DFT results

Compound; Symmetry; Case; Method; Result; experiment
Na3Co2O5; C2/m, no. 12; -; r2SCAN+U; E_f -1.44 eV atom⁻¹; -
AcBr3; P63/mmc; -; r2SCAN+D4; volume per atom 40.8 Å³/atom; AcBr3 (P63/m): volume 33.06 Å³/atom (diffraction)
Lu7Ru2Te2; Imm2, no. 44; spin polarisation off; r²SCAN; bulk modulus B 74 GPa; -
Tl2AcInTe4; I-42m, no. 121; -; r2SCAN+rVV10; calculated E_gap 0.82 eV; -
BiFeO3; Pbam; -; r2SCAN+U; volume per atom 13.0 Å³/atom; BiFeO3 (R3c): volume 12.48 Å³/atom (diffraction)
NaCrSe2; R-3m; -; GGA-PBE; volume per atom 21.1 Å³/atom; volume 20.50 Å³/atom (300 K, diffraction)
Cu2Co7O9; C2/m, no. 12; -; r2SCAN+U; volume per atom 9.8 Å³/atom; -
Rb2CoPdCl6; P-3m1, no. 164; -; r2SCAN+U+rVV10; "mass per unit volume 3.74 g/cc; formation energy with respect to competing phases 6 meV per atom"; -